Calculated properties

| formula | symmetry | system | theory | calculated bandgap [eV] | expt. |
|---|---|---|---|---|---|
| MgZnO2 | I41/amd | -1.6% uniaxial strain along [001] | r2SCAN | 2.74 | Mg0.5Zn0.5O (alloy): band gap = 4.5 eV (film, metastable solid solution) |
| BMg3N3 | P4/mmm, #123 | under uniaxial strain of -2.4% in the [001] direction | HSE06 | 0.91 | - |
| HgRb2SnTe4 | I-42m, #121 | - | HSE06 | 0.87 | - |
| AgCu2Nb | P4/mmm, #123 | - | r²SCAN+SOC | 0.00 | - |
| wurtzite SeZn | P63mc, #186 | under biaxial strain of -4.5% in the (10-10) plane, other dimensions fixed | r2SCAN | 2.27 | unstrained SeZn (wurtzite, P63mc): band gap = 2.8 eV (300 K, direct) |
| Ba2Cu3AgO4 | C2/m | +1% uniaxial strain along [010] | optPBE-vdW | 1.64 | - |
| α-Bi2O3 | P21/c | -0.8% biaxial strain in the (001) plane | evGW0@PBEsol | 3.21 | unstrained Bi2O3 (P21/c): band gap = 2.8 eV (approximate) |
| AsCd2P3Si2 | C2, #5 | - | HSE06 | 1.92 | - |
| H3ISi | Cmc21, #36 | at 4 GPa | HSE06+D3 | 4.02 | - |
| ScBiSe2Cl2 | Cm | - | rVV10 | 1.86 | - |
| InP | P42/mnm, #136 | - | GLLB-SC | 1.59 | InP (sphalerite, F-43m): band gap = 1.35 eV (at Γ) |
| CuH6IrK2 | P-3m1, #164 | under biaxial strain of +1% in the (0001) plane, other dimensions fixed | evGW0@PBEsol | 3.73 | - |
| B1 SSc | - | - | HSE06 | 0.00 | band gap = 0 eV (metallic, no gap) |
| AuClRb2 | R-3m, #166 | - | DD-RSH-CAM | 4.17 | - |
| MgSiN2 | Cm | - | r²SCAN0 | 4.86 | MgSiN2 (wurtzite-type superstructure, orthorhombic, Pna21): band gap = 5.6 eV (powder, X-ray absorption and emission spectroscopy) |
| Rb6OTe2 | Fm-3m | on the lattice of Cs6OTe2 | HSE06 | 1.83 | - |
| CsScS2O8 | P-3m1 | on the lattice of RbScS2O8 | HSE06 | 6.27 | - |
| Ca2Cu4SSe3 | Cm, #8 | - | DD-RSH-CAM | 2.42 | - |
| InPt5 | P-62m, #189 | under biaxial strain of +1.6% in the (0001) plane, other dimensions fixed | HSE06 | 0.00 | - |
| Br6KNaPb2 | R3, #146 | uniaxial [1-100] strain of +2.4%, laterally clamped | HSE06 | 3.48 | - |
| beta-Ga2O3 | - | +3% equibiaxial strain in (010) | DD-r²SCANH | 5.01 | unstrained Ga2O3 (C2/m): band gap = 4.9 eV (direct) |
| Sc4HfTiIr6 | C2/m | - | r²SCAN-L | 0.00 | - |
| Al2AsP | P-4m2, #115 | -1% equibiaxial strain in (110) | HSE06 | 2.06 | - |
| IrSiTa | F-43m, #216 | -1.5% equibiaxial strain in (001) | TPSS | 0.71 | - |
| N2O2Pt | R-3m, #166 | +3% equibiaxial strain in (0001) | rev-vdW-DF2 | 1.24 | - |
| RuIr | P3m1 | - | HSE06 | 0.00 | - |
| Au2MgTa | P4/mmm, #123 | in the MgTaIr2 lattice | r2SCAN | 0.00 | - |
| ZrSe | P4/nmm | - | HSE06+D3(BJ) | 0.00 | - |
| CGeTiZr | P-6m2, #187 | - | HSE12s | 0.00 | - |
| As3La6P | Cm, #8 | - | HSE06 | 0.00 | - |
| Cs2HgPbS4 | C2 | - | AK13 | 1.75 | - |
| AuCd-type NbPt | - | - | rSCAN | 0.00 | NbPt (phase not stated): band gap = 0 eV (a metal, no gap) |